Calculations on B2 PdIn with GGA-PBEsol yield an electron-phonon coupling parameter of 0.541 and an electronic mean free path at T = 300 K of 8.105 nm.
With GGA-PBEsol, we obtain for cubic TaZn₃ [Pm-3m] an electron-phonon coupling parameter of 0.189 and an electronic mean free path at T = 300 K of 14.61 nm.
With r²SCAN, we obtain for orthorhombic TaIr₂ [Cmcm] an electron-phonon coupling parameter of 0.588 and an electronic mean free path at T = 300 K of 4.203 nm.
With r²SCAN, we obtain for orthorhombic Mo₂Ru₃Cu₂Rh [Amm2] an electron-phonon coupling parameter of 0.482 and an electronic mean free path at T = 300 K of 5.205 nm.
With GGA-PBEsol, we obtain for cubic Ca₃InO [Pm-3m] (external pressure of 6 GPa) an electron-phonon coupling parameter of 0.401 and an electronic mean free path at T = 300 K of 4.587 nm.
With GGA-PBEsol, we obtain for Cu7Ga [Fm-3m] (on the lattice of Cu7Si) an electron-phonon coupling parameter of 0.172 and an electronic mean free path at T = 300 K of 25.27 nm.
With r²SCAN, we obtain for cubic TaRhCu₄ [F-43m] an electron-phonon coupling parameter of 0.117 and an electronic mean free path at T = 300 K of 17.79 nm.
Calculations on orthorhombic TaRuRhCu [Pmmm] with r²SCAN yield an electron-phonon coupling parameter of 0.415 and an electronic mean free path at T = 300 K of 4.368 nm.
Calculations on orthorhombic IrCoSi₂ [Pmn2₁] with r²SCAN (remark: doubtful) yield an electron-phonon coupling parameter of 0.411 and an electronic mean free path at T = 300 K of 3.068 nm.
With r²SCAN, we obtain for orthorhombic ScNiCu [Imma] an electron-phonon coupling parameter of 0.320 and an electronic mean free path at T = 300 K of 5.469 nm.
With GGA-PBEsol, we obtain for cubic CuSn₂ [Fm-3m] an electron-phonon coupling parameter of 0.463 and an electronic mean free path at T = 300 K of 11.93 nm.
With r²SCAN, we obtain for orthorhombic Ta₂NbTiN₄ [Pmm2] an electron-phonon coupling parameter of 0.353 and an electronic mean free path at T = 300 K of 4.961 nm.
Calculations on orthorhombic CoGe₂ (cobalt digermanide) [Pnnm] with GGA-PBEsol yield an electron-phonon coupling parameter of 0.494 and an electronic mean free path at T = 300 K of 4.023 nm.
Calculations on MgLuPdAg [F-43m] with r²SCAN yield an electron-phonon coupling parameter of 0.468 and an electronic mean free path at T = 300 K of 7.196 nm.
With r²SCAN, we obtain for orthorhombic HfB (hafnium monoboride) [Cmcm] an electron-phonon coupling parameter of 0.363 and an electronic mean free path at T = 300 K of 6.929 nm.
Calculations on TaNb2Mo3 [Cmmm] with r²SCAN yield an electron-phonon coupling parameter of 0.343 and an electronic mean free path at T = 300 K of 12.37 nm.
Calculations on TaTiMo2 [C2/m] with r²SCAN yield an electron-phonon coupling parameter of 0.739 and an electronic mean free path at T = 300 K of 4.311 nm.
Calculations on orthorhombic Zr₂CO [Pmma] with r²SCAN yield an electron-phonon coupling parameter of 0.466 and an electronic mean free path at T = 300 K of 6.158 nm.
Calculations on body-centered cubic molybdenum ((110) biaxial strain, ε = -0.8%) with r²SCAN yield an electron-phonon coupling parameter of 0.417 and an electronic mean free path at T = 300 K of 13.48 nm. Measurements on unstrained Mo (Im-3m) find an electron–phonon coupling constant of 0.41 (by McMillan's formula, inverted McMillan formula from Tc and the Debye temperature).
With r²SCAN, we obtain for orthorhombic AgZrZnSn [Pmmm] (lattice fixed to that of MgZrZnSn) an electron-phonon coupling parameter of 0.309 and an electronic mean free path at T = 300 K of 10.03 nm.
Calculations on monoclinic BaInGe [C2/m] with GGA-PBEsol (remark: doubtful) yield an electron-phonon coupling parameter of 0.179 and an electronic mean free path at T = 300 K of 16.10 nm.
Calculations on orthorhombic Ta₃MoCo₂ [Fmm2] with GGA-PBEsol yield an electron-phonon coupling parameter of 0.493 and an electronic mean free path at T = 300 K of 2.868 nm.
With GGA-PBEsol, we obtain for cubic Mg₂Y [Fd-3m] an electron-phonon coupling parameter of 0.518 and an electronic mean free path at T = 300 K of 2.894 nm.
With GGA-PBEsol, we obtain for orthorhombic TiMo₂Pt [Ama2] (remark: doubtful) an electron-phonon coupling parameter of 1.107 and an electronic mean free path at T = 300 K of 1.200 nm.
Calculations on orthorhombic HfTi₂PtAu₂Al₃ [Amm2] with r²SCAN yield an electron-phonon coupling parameter of 0.270 and an electronic mean free path at T = 300 K of 4.982 nm.
With r²SCAN, we obtain for Ti2TaGe [Fm-3m] an electron-phonon coupling parameter of 0.452 and an electronic mean free path at T = 300 K of 3.641 nm.
With GGA-PBEsol, we obtain for orthorhombic Nb₃Ir₂NiZnAl₂ [Amm2] (remark: doubtful) an electron-phonon coupling parameter of 0.506.
Calculations on orthorhombic Hf₂Zr₂CN₃ [Pmm2] with r²SCAN yield an electron-phonon coupling parameter of 0.654 and an electronic mean free path at T = 300 K of 5.967 nm.
Calculations on orthorhombic PtAl₃ [Cmcm] with r²SCAN yield an electron-phonon coupling parameter of 0.315 and an electronic mean free path at T = 300 K of 16.45 nm.
Calculations on orthorhombic ZrMoGe₄ [Cmmm] (lattice fixed to that of WMoGe₄) with r²SCAN yield an electron-phonon coupling parameter of 0.371 and an electronic mean free path at T = 300 K of 9.470 nm.
Calculations on orthorhombic Zr₃MoW₂Si₃ [Amm2] with r²SCAN (remark: doubtful) yield an electron-phonon coupling parameter of 1.060 and an electronic mean free path at T = 300 K of 1.315 nm.
With r²SCAN, we obtain for monoclinic Ca₂Au₃Ga [Cm] an electron-phonon coupling parameter of 0.460 and an electronic mean free path at T = 300 K of 5.838 nm.